Calculated properties

formula, space group, system, functional, remark, result, experiment
monoclinic I₂O₆RbTl, No. 6, -, HSE06, without LO-TO splitting, ω_max(Γ) 829 cm-1, -
tetragonal Pd₅Rh, No. 123, "-3% (100) biaxial strain, out-of-plane dimension fixed", PBEsol, -, DOS within ~0.2 eV of EF 1.833 states/eV per atom; E_strain 43.02 meV/atom; mean in-plane stress σ∥ (positive = tensile) -17.48 GPa, -
A15 AuV₃, No. 223, -, HSE06, -, enthalpy of formation -0.04 eV atom⁻¹, -
tetragonal AgAuPtY, No. 119, under uniaxial strain of +0.5% in the [001] direction, HSE06, -, theoretical Eg 0.00 eV, -
alpha-cadmium diphosphide, -, biaxially strained by +2.4% in the (001) plane, PBEsol, -, theoretical minimum direct band gap 1.732 eV, "unstrained CdP2 (P43212): band gap = 2.02 eV (single crystal, 293 K)"
Tl2O2ClI, Pmm2, +2.4% biaxial strain in the (001) plane, rVV10, -, DOS within ~0.2 eV of EF 0.218 states/eV per atom; E_strain 7.913 meV/atom; mean in-plane stress σ∥ (positive = tensile) 2.137 GPa, -
monoclinic MgSe₄Zn₃, No. 6, -, PBEsol, -, theoretical minimum direct band gap 1.455 eV, -
Ti3ZnC2, P63/mmc, -, HSE06, -, theoretical Eg 0.00 eV, -